Computed values

r²SCAN+rVV10 gives orthorhombic As₃In₅S₃ (Pmm2, #25) an atomic volume of 28.0 Å^3/atom. DFT (r2SCAN) predicts that orthorhombic FeVZr (Amm2, #38) has an atomic volume of 15.7 Å^3/atom. DFT (r2SCAN) predicts that cubic NiPbTh (F4̄3m, #216) has an atomic volume of 24.2 Å^3/atom. DFT (r2SCAN) gives monoclinic FeNiS₄ (P2₁/c, #14) an atomic volume of 14.2 Å^3/atom. r²SCAN+rVV10 predicts that NH4HCO2 (Pc) has an atomic volume of 8.3 Å^3/atom. DFT (r2SCAN) gives La4Ni3Ge (Pmm2) an atomic volume of 23.6 Å^3/atom. DFT (r2SCAN) gives orthorhombic Co₆Ga₆Y (Immm, #71) an atomic volume of 13.8 Å^3/atom. Experimentally, ZnP2 (P43212) has a volume of 19.82 Å³/atom (diffraction). hybrid DFT (HSE06) predicts that red zinc diphosphide has an atomic volume of 20.0 Å^3/atom. r²SCAN+rVV10 predicts that rhombohedral In₃S₆Sc (R3, #146) has an atomic volume of 21.8 Å^3/atom. DFT (r2SCAN) predicts that orthorhombic sodium tetrachloroberyllate (Na₂BeCl₄) (Pnma, #62) has an atomic volume of 23.3 Å^3/atom. r²SCAN+rVV10 predicts that orthorhombic MgP₂Sr₂ (Cmc2₁, #36) has an atomic volume of 26.6 Å^3/atom. HSEsol predicts that tetragonal Ag₂BeSnTe₄ (I4̄2m, #121) has an atomic volume of 29.2 Å^3/atom. r²SCAN+rVV10 predicts that orthorhombic As₂Ca₂Hg (Cmc2₁, #36) has an atomic volume of 24.9 Å^3/atom. DFT (r2SCAN) gives argyrodite ClLi₆O₅P an atomic volume of 10.6 Å^3/atom. hybrid DFT (HSE06) gives orthorhombic Ga₄Se₇Sr (Pmn2₁, #31) an atomic volume of 27.6 Å^3/atom. r²SCAN+U gives cubic NbO₇V₂ (Pa3̄, #205) an atomic volume of 16.7 Å^3/atom. DFT (r2SCAN) predicts that Ga2Al4O9 (P-3c1) has an atomic volume of 8.9 Å^3/atom. DFT-PBEsol predicts that rhombohedral C₃Hf₂Ta₂ (R3̄m, #166) has an atomic volume of 12.8 Å^3/atom. DFT (r2SCAN) predicts that cubic CoTi₂ (Fd3̄m, #227) has an atomic volume of 14.6 Å^3/atom. In experiments on Fe2ScSi2 (Pbcm), the volume is 13.44 Å³/atom (diffraction). DFT (r2SCAN) predicts that orthorhombic Fe₂ScSi₂ (Pbcm, #57) has an atomic volume of 13.2 Å^3/atom. DFT (r2SCAN) predicts that rhombohedral B₁₂BeC₂ (R3̄m, #166) has an atomic volume of 7.4 Å^3/atom. DFT (r2SCAN) predicts that cubic B₃Co₁₀Os (Fm3̄m, #225) has an atomic volume of 9.9 Å^3/atom. Experimentally, K3NO3 (I4cm) has a volume of 19.74 Å³/atom (diffraction). DFT (r2SCAN) predicts that tetragonal K₃NO₃ (I4cm, #108) has an atomic volume of 19.0 Å^3/atom. DFT (r2SCAN) gives orthorhombic MoO₃Y (Pnma, #62) an atomic volume of 12.1 Å^3/atom. r²SCAN+U+rVV10 gives tetragonal Ba₈CuO₂₄W₃Y₄ (I4/mmm, #139) an atomic volume of 14.8 Å^3/atom. In the lab, KNi3O11P3 (P21/c) shows a volume of 11.23 Å³/atom (296 K, diffraction). r²SCAN+U gives monoclinic KNi₃O₁₁P₃ (P2₁/c, #14) an atomic volume of 11.2 Å^3/atom. In experiments on Bi2CaMg2 (P-3m1), the volume is 29.76 Å³/atom (diffraction). DFT (r2SCAN) gives trigonal Bi₂CaMg₂ (P3̄m1, #164) an atomic volume of 30.0 Å^3/atom. Measurements on Ag2O4SiZn (Pc) find a volume of 12.98 Å³/atom (diffraction). r²SCAN+rVV10 gives monoclinic Ag₂O₄SiZn (Pc, #7) an atomic volume of 12.8 Å^3/atom. DFT (r2SCAN) gives monoclinic La₂Na₂O₆Pt (C2, #5) an atomic volume of 13.5 Å^3/atom. DFT (r2SCAN) predicts that monoclinic ordered Sr₀.₅Ca₀.₅O₂ (C2/m, #12) has an atomic volume of 13.9 Å^3/atom. DFT (r2SCAN) predicts that hexagonal LuTm₃ (P6₃/mmc, #194) has an atomic volume of 30.4 Å^3/atom. r²SCAN+rVV10 gives Mg2GeSiN4 (Pc) an atomic volume of 11.1 Å^3/atom.